Calculated properties

Q: What does N12 give for Sr₂Zn₂In₂Cd₃Ga in C2?
A: The cell volume per atom is 24.0 A^3/atom.

Q: What does PBEsol+D3(BJ)+U give for CuAgCdSnS4 in I-4?
A: The cell volume per atom is 21.5 A^3/atom.

Task: estimate the rVV10 result for SrBi2O4 in C2/m.
Answer: cell volume per atom 18.5 A^3/atom

Q: What does r²SCAN give for In₃AsS₃ in Cm?
A: The cell volume per atom is 28.1 A^3/atom.

Q: What does GGA-PBEsol give for Au₂Cu in I4/mmm?
A: The cell volume per atom is 15.2 A^3/atom.

Q: What does SG4 give for antiperovskite Ca3PbO in Pm-3m?
A: The cell volume per atom is 22.3 A^3/atom.
As measured, Ca3PbO (Pm-3m) has a volume of 22.77 Å³/atom (diffraction).

Q: What does MS-B86bl give for CsLuS₂ in P6₃/mmc?
A: The cell volume per atom is 28.5 A^3/atom.

Q: What does HISS+SOC give for MgSb₂O₆ in C2/m?
A: The cell volume per atom is 12.1 A^3/atom.
In the lab, MgSb2O6 (P42/mnm) shows a volume of 10.97 Å³/atom (diffraction).

Task: estimate the GGA-PBEsol result for Ba₃GeS₂O₃ in R3m.
Answer: cell volume per atom 23.5 A^3/atom

Q: What does GGA-PBEsol give for TiPt₅ in Cmmm?
A: The cell volume per atom is 14.9 A^3/atom.